Calculations on the niobium oxide NbO2 in I41/amd, No. 141 with PBEsol yield a mean atomic volume of 12 Å^3/atom. Measurements on NbO2 (I41/a) find a volume of 11.72 Å³/atom (diffraction).
Calculations on Nb2HfCN2 in Imm2, No. 44 with PBEsol yield a mean atomic volume of 11 Å^3/atom.
Calculations on Zr3S4 in Cmmm (+1.5% biaxial strain in the (100) plane) with PBE yield a mean atomic volume of 20 Å^3/atom.
With Tersoff (force field), we obtain for 33R-SiC (+1% uniaxial strain along [1-100]) a mean atomic volume of 10 Å^3/atom. In experiments on unstrained SiC (P3m1), the volume is 10.34 Å³/atom (diffraction).
With PBEsol, we obtain for rocksalt SrS in Fm-3m, No. 225 a mean atomic volume of 27 Å^3/atom. When it is measured, the volume is 27.26 Å³/atom (diffraction).
Calculations on ordered CaZr0.5Hf0.5O3 in P4mm, No. 99 with PBE yield a mean atomic volume of 14 Å^3/atom.
Calculations on the tungsten chromium nitride WCr3N4 in P-6m2, No. 187 (-0.8% biaxial strain in the (11-20) plane) with SevenNet-0 (machine-learned potential) yield a mean atomic volume of 9 Å^3/atom.
With LDA, we obtain for ZnTe in F-43m (+1% biaxial strain in the (111) plane) a mean atomic volume of 27 Å^3/atom. Experiment gives unstrained ZnTe (F-43m) a volume of 28.22 Å³/atom (diffraction).
Calculations on baddeleyite-type HfO2 (-1% biaxial strain in the (100) plane) with MACE-MPA-0 (machine-learned potential) yield a mean atomic volume of 12 Å^3/atom. Experiment gives unstrained HfO2 (P21/c) a volume of 11.53 Å³/atom (diffraction).
Calculations on pyrochlore Mo2Gd2O7 (+1% uniaxial strain along [001]) with PET-OMat-S (machine-learned potential) yield a mean atomic volume of 13 Å^3/atom.
Calculations on MnFe2Pt4Pd5 in Pmmm with PBEsol yield a mean atomic volume of 14 Å^3/atom.
Calculations on Na2NI in P-6m2 with r2SCAN yield a mean atomic volume of 24 Å^3/atom.